Calculated properties

We ran PBEsol on Cu2CdSnO4 in P-3m1, No. 164 (+0.5% equibiaxial strain in (10-10)) (remark: doubtful) and found that its average DOS within approximately ±0.2 eV of the Fermi level is 0.426 states/eV per atom.

We ran PBE on matlockite-type PbFBr (in the PbFCl lattice) and found that its effective mass of electrons is 0.40 m0.

We ran LDA on ordered AgCl0.25I0.75 in P3m1, No. 156 and found that its volume per atom is 27.5 Å^3/atom.

When Mn3SnC in Pm-3m, No. 221 (-2% equibiaxial strain in (001)) is calculated with PBE, the volume per atom is 11.5 Å^3/atom.

When Cd6MgSeTe6 in Cm, No. 8 is calculated with PET-OMAD-S (machine-learned potential), the volume per atom is 33.2 Å^3/atom.

When Li2SO4 in Fddd, No. 70 is calculated with r2SCAN (remark: without LO-TO splitting), the highest-frequency Γ mode without LO–TO splitting is 1167 cm-1. Experiment gives Li2SO4 (P21/c) a highest zone-centre phonon of 1194 cm⁻¹ (Raman).

We ran rev-vdW-DF2 on ZnSiO3 in R3m and found that its ΔH_f is -1.81 eV atom⁻¹. Experimentally, ZnSiO3 (phase not stated) has a formation enthalpy of -1260 kJ/mol, or -2.612 eV/atom (298 K).

When MnAl2Te4 in I-42m, No. 121 (under +1.8% shear between [001] and [100]) is calculated with PBEsol, the effective mass of electrons is 0.70 m0.

We ran PET-OMat-S (machine-learned potential) on HfSi7C8 in P3m1, No. 156 (remark: without LO-TO splitting) and found that its highest-frequency Γ mode without LO–TO splitting is 887 cm-1.

When AgBiO2 in P6_3/mmc, No. 194 is calculated with MACE-MPA-0 (machine-learned potential), the ΔH_f is -0.91 eV atom⁻¹.

We ran PBE+U on Na2CuCrF7 in Imma and found that its maximum atom-resolved spin moment is 2.920 μB.

We ran PBE0 on Mg2TiSiO6 in R3 (+3% uniaxial strain along [0001]) (remark: doubtful: it includes the strain energy of another functional's geometry) and found that its E_strain is 12.63 meV per atom.

When a sheet of CrBr3 is calculated with PBE, the ionization potential is 6.30 eV.

We ran PBEsol on ordered W0.75Mo0.25Si2 in C2/m, No. 12 and found that its ΔH_f is -0.49 eV atom⁻¹.

When ordered Sn0.25Ge0.75Se2 in P-4, No. 81 is calculated with HSE06@PBE, the theoretical E_g is 2.20 eV.

We ran PBE on Co3NiCu2 in Cm, No. 8 (-2% uniaxial strain parallel to [010]) and found that its net spin moment is 0.91 Bohr magnetons per atom.

We ran rigid-ion Morse (force field) on monoclinic ZrO2 in P2_1/c, No. 14 (+2% equibiaxial strain in (001)) and found that its volume per atom is 12.1 Å^3/atom. In experiments on unstrained ZrO2 (P21/c), the volume is 11.73 Å³/atom (298 K, diffraction).

When sylvite (KCl) is calculated with PBEsol (remark: without LO-TO splitting), the highest-frequency Γ mode without LO–TO splitting is 135 cm-1. Measurements on it find a highest zone-centre phonon of 145.4 cm⁻¹.

We ran optB88-vdW on ordered Si0.5Sn0.5 in P6_3mc, No. 186 (-0.5% equibiaxial strain in (0001)) (remark: without LO-TO splitting) and found that its highest-frequency Γ mode without LO–TO splitting is 344 cm-1.

We ran PW91 on Ta2O5 in Cmmm (+3% uniaxial strain along [100], other dimensions held) and found that its directional harmonic mean hole mass ⟨1/m_h*⟩⁻¹ is 2.286 m0.

When orthorhombic GeS in Pnma is calculated with B3LYP, the theoretical lowest direct bandgap is 2.395 eV. Experiment gives it a smallest direct gap of 1.6 eV (single crystal, room-temperature absorption).

When TaHfS3Te in P3m1 (at 0.5 GPa) is calculated with PBE+D3(BJ), the volume per atom is 21.5 Å^3/atom.

When AuCu3-type ScIn3 in Pm-3m, No. 221 (-1% equibiaxial strain in (111)) is calculated with PET-OMat-S (machine-learned potential), the volume per atom is 23.3 Å^3/atom. Measurements on unstrained ScIn3 (Pm-3m) find a volume of 22.18 Å³/atom (diffraction).

We ran PBE on FeNiB in Fmmm, No. 69 (-3% equibiaxial strain in (010)) and found that its longest Ni–neighbour distance in the first coordination sphere is 2.697 Å and its strain perpendicular to the (010) plane is 2.441 %.

We ran PBEsol on RuNi2Sn in Fm-3m, No. 225 and found that its average DOS within approximately ±0.2 eV of the Fermi level is 1.231 states/eV per atom and its ⟨v_F⟩ is 1.571 10⁵ m/s.

We ran AM05 on LiNa2CuTe2 in P-6m2, No. 187 (in the LiNa2CuSe2 lattice) and found that its theoretical E_g is 1.28 eV.

When Ge2Sc2Te5 in P-3m1, No. 164 is calculated with HSEsol, the theoretical lowest direct bandgap is 1.117 eV.

We ran PBEsol on TaAl2 in Fm-3m, No. 225 and found that its theoretical E_g is 0.00 eV.

When Pd3Ni3Sn2 in Pmm2, No. 25 is calculated with PBE, the volume per atom is 15.2 Å^3/atom.

We ran r2SCAN on BaAl2TiO6 in P4/mmm, No. 123 and found that its volume per atom is 10.3 Å^3/atom.

When Tc2Al in I4/mmm, No. 139 (-0.75% uniaxial strain parallel to [001]) is calculated with r2SCAN, the wavenumber of the lowest-lying optical phonon at the Brillouin zone centre (negative if imaginary) is 271.2 cm-1.

We ran r2SCAN+SOC on MoZrN2 in P-6m2, No. 187 and found that its volume per atom is 10.9 Å^3/atom.